We ran PET-OMat-S (machine-learned potential) on Cs2LiSbCl6 (space group P4/mmm, #123) (remark: without LO-TO splitting) and found that its highest optical phonon frequency at Γ is 252 cm⁻¹. We ran PET-MAD-S 1.6 (machine-learned potential) on InGaSb2 (space group P3m1, #156) (+3% shear strain between [11-20] and [1-100]) (remark: without LO-TO splitting) and found that its highest optical phonon frequency at Γ is 205 cm⁻¹. We ran PET-OMat-S (machine-learned potential) on In3GaP4 (space group Cm, #8) (remark: without LO-TO splitting) and found that its highest optical phonon frequency at Γ is 338 cm⁻¹. When AlSc2InN4 (space group I4/mmm, #139) is calculated with MACE-MPA-0 (machine-learned potential) (remark: without LO-TO splitting), the highest optical phonon frequency at Γ is 530 cm⁻¹. Experimentally, CdF2 (Fm-3m) has a highest zone-centre phonon of 315 cm⁻¹ (300 K, Raman scattering). We ran PBE on PbCl2-type CdF2 (remark: without LO-TO splitting) and found that its highest optical phonon frequency at Γ is 373 cm⁻¹. When NaI (Fm-3m) is measured, the highest zone-centre phonon is 115 cm⁻¹ (film, far-infrared transmission). We ran PBEsol on B1 NaI (remark: without LO-TO splitting) and found that its highest optical phonon frequency at Γ is 118 cm⁻¹. When In7P2As5 (space group R3m, #160) is calculated with GFN1-xTB (tight binding) (remark: without LO-TO splitting), the highest optical phonon frequency at Γ is 340 cm⁻¹. When γ′-TaCo3 is calculated with PBE (remark: without LO-TO splitting), the highest optical phonon frequency at Γ is 256 cm⁻¹. Experiment gives SiO2 (rutile (stishovite), P42/mnm) a highest zone-centre phonon of 967 cm⁻¹ (Raman scattering). We ran PBEsol on orthorhombic tridymite (SiO2) (space group C2221, #20) (remark: without LO-TO splitting) and found that its highest optical phonon frequency at Γ is 1239 cm⁻¹. We ran MACE-MPA-0 (machine-learned potential) on HfSiC2 (space group P3m1, #156) (remark: without LO-TO splitting) and found that its highest optical phonon frequency at Γ is 746 cm⁻¹. We ran PBEsol on Pb2ZrTiO6 (space group P4/mmm, #123) (on the lattice of Ba2ZrTiO6) (remark: without LO-TO splitting) and found that its highest optical phonon frequency at Γ is 742 cm⁻¹. We ran MS2 on rock-salt LaSe (at 6 GPa) (remark: without LO-TO splitting) and found that its highest optical phonon frequency at Γ is 207 cm⁻¹. We ran SevenNet-0 (machine-learned potential) on SnGeCO (space group P3m1) (remark: without LO-TO splitting) and found that its highest optical phonon frequency at Γ is 515 cm⁻¹. When Rb2PtGe2 (space group P-3m1, #164) is calculated with PBE (remark: without LO-TO splitting), the highest optical phonon frequency at Γ is 380 cm⁻¹. When SrPbF4 (space group P4/mmm) is calculated with PBEsol (remark: without LO-TO splitting), the highest optical phonon frequency at Γ is 339 cm⁻¹. We ran MACE-MPA-0 (machine-learned potential) on BiCu (space group P63/mmc, #194) (remark: without LO-TO splitting) and found that its highest optical phonon frequency at Γ is 164 cm⁻¹.